| Crystal | Space group | experiment | Theory | V/N [A^3/atom] |
|---|---|---|---|---|
| platinum(II) sulfate | Cmcm | - | DFT (r2SCAN) | 11.6 |
| Sb4STe5 | C2/m | - | rVV10 | 32.6 |
| Mg2Cu4SiGeS8 | Amm2 | - | DFT (r2SCAN) | 18.9 |
| Mo3GeSi5 | Imm2 | - | DFT (r2SCAN) | 13.6 |
| ZnAu | P2_13 | ZnAu (Pm-3m): volume = 15.58 Å³/atom (diffraction) | PET-OMat-S (machine-learned potential) | 16.5 |
| MgBaAsH | P3m1 | - | hybrid DFT (HSE06) | 22.3 |
| Pt2ZrHfS8 | P2/m | - | PET-OMat-S+D3(BJ) (machine-learned potential) | 19.9 |
| Ba3SiS5 | P-43m | Ba3SiS5 (Pnma): volume = 27.44 Å³/atom (diffraction) | DFT-PBEsol | 30.6 |
| BaLi2SiSSe3 | Cm | - | PET-OMat-S (machine-learned potential) | 24.9 |
| Ru3CoAl4 | Fmmm | - | BEEF-vdW | 13.2 |
| Cd4Ni16Lu3Y | P-43m | - | DFT (r2SCAN) | 13.8 |
| Ga2Pd7Sc | I4/mmm | - | PET-OMAD-S (machine-learned potential) | 15.8 |
| Hg5ZnTe6 | P31m | - | DFT (r2SCAN) | 34.3 |
| Au3Ag5Ti6 | Amm2 | - | MACE-MPA-0 (machine-learned potential) | 17.2 |
| PdTa4 | P-1 | - | hybrid DFT (HSE06) | 17.5 |
| Al4CuAg | P3m1 | - | EAM (force field) | 16.0 |
| Ga4Si2TeSe | I-4 | - | DFT (r2SCAN) | 24.4 |
| cobalt monoboride | Cmcm | CoB (Pnma): volume = 7.86 Å³/atom (diffraction) | optPBE-vdW | 7.9 |
| Pd2Rh9Ir3Cr2 | Fmm2 | - | DFT (r2SCAN) | 13.9 |
| CdNa2SiSeS3 | Cm | - | HSEsol | 21.0 |
| AgAu4Pd4 | I4/mmm | - | DFT (r2SCAN) | 16.3 |
| zinc metasilicate | Pnc2 | ZnSiO3 (C2/c): volume = 11.05 Å³/atom (diffraction) | hybrid DFT (HSE06) | 8.6 |
| AlAgPdHf | F-43m | - | PET-OMAD-S (machine-learned potential) | 16.6 |
| BiSrAsS6 | P312 | - | DFT (r2SCAN) | 25.9 |
| MgCd3Ti4N8 | P1 | - | hybrid DFT (HSE06) | 13.5 |
| Ba6Mo3WO18 | R3 | - | hybrid DFT (HSE06) | 14.9 |
| Ra2AsI | R-3m | - | hybrid DFT (HSE06) | 46.1 |
| SnPb4SSe4 | R3m | - | hybrid DFT (HSE06) | 28.4 |
| Ag2AsS3 | Imm2 | - | DFT (r2SCAN) | 22.6 |
| InSbTe4 | C2/m | - | PET-OMAD-S (machine-learned potential) | 29.9 |
| Pb3P2Se6 | P-3 | - | DFT-PBEsol | 27.8 |
| Fe4ScP2 | P4_2/mnm | - | DFT-PBEsol | 11.6 |